Be3Si20Sr4 (No. 223), (100) surface plane; DFT-r2SCAN; specific surface energy: 1.01 J/m²
S (P2/c); r2SCAN+D4; cell volume per atom: 24.9 Å³/atom; vs measured: S (Fddd): volume = 25.52 Å³/atom (diffraction)
Co3F12Mn (No. 2); r2SCAN+U; cell volume per atom: 11.9 Å³/atom
ReZr2 (No. 63), no spin; DFT-r2SCAN; cell volume per atom: 19.8 Å³/atom
westerveldite (AsFe); r2SCAN+rVV10; max. atomic moment: 1.95 μ_B; net magnetization: 0.00 T; magnitude of the spin polarization at the Fermi level: 0.00 %; energetic preference for ferromagnetism over the lowest-lying alternative ordering: -151.7 meV per magnetic atom; vs measured: ordered moment = 0.5 μB (orthorhombic MnP-type, powder, for Fe, 12 K, neutron diffraction)
Ba2Ru2ZnSb4 (Pm); DFT-r2SCAN; cell volume per atom: 27.3 Å³/atom
KO6RuSrTi (No. 216); r2SCAN+U; magnetic moment: 0.00 μB per atom
CoTiO3 (R3c); r2SCAN+U; magnetic moment: 0.00 μB per atom
Ba3Ir2O9 (No. 194); DFT-HSE06; theoretical band gap: 2.15 eV
CRu4 (No. 166); DFT-r2SCAN; magnetic moment: 0.00 μB per atom
CrN3Sm2 (No. 71); DFT-HSE06 (remark: 4f levels left out); theoretical band gap: 0.00 eV
N2Sn3 (No. 164); r2SCAN+rVV10; ρ_calc: 7.07 g/cc; cohesive energy: 3.59 eV per atom; density of states at the Fermi level: 0.245 per eV per atom
Mg2Nb2O8V (No. 15); r2SCAN+U; magnetic moment: 0.00 μB per atom
Ca2NaNi2O6 (No. 15); r2SCAN+U; magnetic moment: 0.00 μB per atom
AgCuF12K4Si (No. 109); r2SCAN+U+rVV10; largest altermagnetic splitting between spin-up and spin-down bands: 0.44 eV; average altermagnetic spin splitting: 0.147 eV; energy of the lowest non-altermagnetic order relative to the lowest altermagnetic order: 6.9 meV per magnetic atom
ReSSe (No. 216); r2SCAN+rVV10; magnetic moment: 0.00 μB per atom
rock-salt CrN (No. 225); DFT-r2SCAN; ρ_calc: 6.17 g/cc; decomposition energy ΔEd (compound minus competing phases): -315 meV per atom; cohesive energy: 5.00 eV per atom; vs measured: density = 6.14 g/cm³ (cubic, theoretical density), cohesive energy = 5.15 eV per atom (rock-salt)
AlO3Ru (No. 13); DFT-r2SCAN (remark: the magnetic order is undecided); magnetic moment: 0.00 μB per atom
Cu3LaO6 (No. 66); DFT-r2SCAN; formation energy per atom: -1.33 eV per atom
NbO6SrW (No. 38); DFT-r2SCAN; cell volume per atom: 13.3 Å³/atom
MoPtTe4 (No. 11); r2SCAN+rVV10; formation energy per atom: -0.32 eV per atom
Al2TiS4 (P3m1); r2SCAN+rVV10; max. atomic moment: 0.92 μ_B; net magnetization: 0.00 T; magnitude of the spin polarization at the Fermi level: 0.00 %
CoF12Rh2 (No. 148); r2SCAN+U+rVV10; theoretical direct gap Eg^dir: 0.15 eV
BiIn2O6Y (No. 11); r2SCAN+rVV10; formation energy per atom: -2.25 eV per atom